| Crystal | Symmetry | System | Method | Result | observed |
|---|---|---|---|---|---|
| GeSe4SrZn | No. 40 | - | r2SCAN meta-GGA | E_f -1.08 eV/atom | - |
| Al5As4GaSb2 | No. 156 | +3.6% shear strain between [0001] and [1-100] | HSE06 hybrid DFT | calculated bandgap energy 0.57 eV | - |
| BIn3Sb4 | No. 166 | at 6 GPa | PET-OMat-S (machine-learned potential) | volume per atom 23.2 Å³ per atom | - |
| nickel boride Ni4B | No. 166 | - | r2SCAN meta-GGA | maximum local spin moment 0.635 Bohr magnetons; N(E) within ~0.2 eV of EF 0.762 states/eV per atom; degree of spin polarisation around EF -47.58 % | - |
| strontium zirconium tantalum oxide Sr2ZrTaO6 | No. 225 | on the lattice of Ba2ZrTaO6 | SevenNet-l3i5 (machine-learned potential) | isotropic aggregate VP 5.851 km/s; transverse elastic wave velocity in the polycrystal 2.907 km/s; Debye temperature (elastic) 395.9 K | - |
| CaLaGaGe | Amm2 | - | PET-OMat-S (machine-learned potential) | bulk modulus B0 50 GPa | - |
| ordered RbTe0.75Se0.25 | No. 6 | +3% biaxial strain in the (001) plane | M08-HX | calculated direct band gap 4.037 eV | - |
| Ca2H2O3 | No. 164 | -0.8% uniaxial strain along [11-20] | r²SCAN+rVV10 | E_onset (α = 10 μm⁻¹) 5.605 eV; reflectivity at 589 nm 7.182 %; n at 589 nm 1.732; optical constant k at λ = 589 nm 0.000; n at 193 nm 1.898; optical constant k at λ = 193 nm 0.451 | - |
| Mg4ZnSe5 | R3m | - | PET-OMAD-S (machine-learned potential) | GH 14.12 GPa; aggregate Young's modulus Y (VRH) 38.64 GPa; elastic constant C11 72.40 GPa; elastic constant C12 38.91 GPa; elastic constant C13 34.18 GPa; elastic constant C33 79.58 GPa | - |
| LiCrSe2 | R-3m | - | DFT (PBEsol) | electron effective mass 0.80 m0 | - |
| TiNi2Zn | P4/mmm | - | PET-OMat-S (machine-learned potential) | bulk modulus B0 150 GPa | - |
| Cu3Mg2O6Sb | No. 167 | -1.6% biaxial strain in the (10-10) plane | HSE06 hybrid DFT | calculated direct band gap 2.630 eV | - |
| lutetium niobium oxide Lu2Nb2O7 | No. 227 | - | r2SCAN meta-GGA | calculated density 8.165 g cm⁻³; mean nearest-neighbour (NN) spacing 2.095 Å; cell length a 10.18 Å; average distance from the Nb site to its 6 nearest neighbors 2.054 Å | - |
| CaMoO8Tl2W | No. 160 | - | HSE06 hybrid DFT | calculated density 6.201 g cm⁻³; mean nearest-neighbour (NN) spacing 1.937 Å; cell length a 6.101 Å; c lattice constant 21.35 Å; average distance from the Ca site to its 6 nearest neighbors 2.471 Å | - |
| strontium ruthenium oxide SrRuO3 | No. 74 | - | HSE06 hybrid DFT | maximum local spin moment 1.447 Bohr magnetons | SrRuO3 (Pnma): ordered moment 1.4 μB (for Ru, neutron powder diffraction) |
| Nb6Cr5Ni intermetallic | No. 71 | - | vdW-DF-cx | N(E) within ~0.4 eV of EF 0.958 states/eV per atom | - |
| CrAg5 intermetallic | No. 65 | spins parallel | DFT (PBEsol) | volume per atom 16.5 Å³ per atom | - |
| Fe2S6Te | No. 136 | - | HSEsol | maximum local spin moment 3.020 Bohr magnetons | - |
| lithium yttrium rhodium antimonide LiYRhSb | No. 216 | - | RPA@r²SCAN | E_f -0.89 eV/atom | - |
| BaBrF | No. 129 | on the lattice of BaFCl | WC | electron effective mass 0.48 m0 | - |
| RbCl | R3m | - | SOGGA | hole eff. mass (directional harmonic avg.) 1.854 m0 | - |
| TaCo2 intermetallic | No. 63 | - | r2SCAN meta-GGA | N(E) within ~0.2 eV of EF 0.895 states/eV per atom | - |
| Cl3Ge | No. 148 | at 1 GPa | HSE06+D3 | calculated direct band gap 4.952 eV; median optical excitation energy 10.32 eV | - |
| barium niobium oxide Ba2Nb5O9 | No. 123 | - | PBEsol+DMFT | largest paramagnetic-state d-shell local moment at long times 0.149 Bohr magnetons; maximum equal-time d-shell moment 1.551 Bohr magnetons; mass enhancement factor 1.155 | - |